Zn6S4SeTe (space group P3m1), neutral S vacancy (site 2 of 4), 36-atom cell; GGA-PBEsol; mean outward shift of the defect site's first shell of neighbours -0.063 Å; largest shift of a host atom 0.749 Å
rhombohedral Ga2PSb (space group R3m), (11-20) surface plane, 6.2 Å thick film; GGA-PBE; surface energy 0.5 J/m²
BAlSb2 (space group R3m), (11-20) surface, 8.1 Å film; PBE+D4; electron affinity 4.3 eV
tetragonal SeTeZn2 (space group P-4m2); r²SCAN; volume 26 Å³ per atom
Ga5As4Sb (space group Imm2), (100) surface, 4.1 Å film; GGA-PBEsol; electron affinity 3.8 eV
In2Ga2P3Bi (space group Cm); LDA (remark: doubtful: it includes the strain energy of another functional's geometry); formation energy -0.2 eV per atom
tetragonal HgTe2Zn (space group P-4m2); GGA-PBEsol; lattice constant a 4.441 Å; lattice constant c 6.307 Å
rock-salt CdO, (001) surface plane, 20.9 Å thick film; revPBE+D3(BJ) (remark: doubtful: it includes the strain energy of another functional's geometry); surface energy 1.0 J/m² [measured: CdO (Fm-3m): mean surface energy = 0.5 J/m² (rough surface enthalpy from heat of dissolution of powder, heat of solution calorimetry)]
rhombohedral CN3NbTi3 (space group R3m), molybdenum on the titanium site (Mo(Ti)) (site 1 of 3), 1-in-12 replacement; GGA-PBEsol; density of states within about 0.4 eV of the Fermi level 0.357 states/eV per atom
tetragonal AsIn2Sb (space group P-4m2), aluminum on the indium site (Al(In)), 1-in-16 replacement; PW91; calculated gap between filled and empty levels 0.000 eV
Mo, (110) surface plane, 8.9 Å thick film; GGA-PBEsol; work function 4.7 eV [measured: work function = 4.95 eV ((110) face)]
monoclinic Mo2SSe3 (space group P2/m), two-dimensional structure, 1 layer thick; PBE+D3(BJ) (remark: doubtful); ionization potential 5.3 eV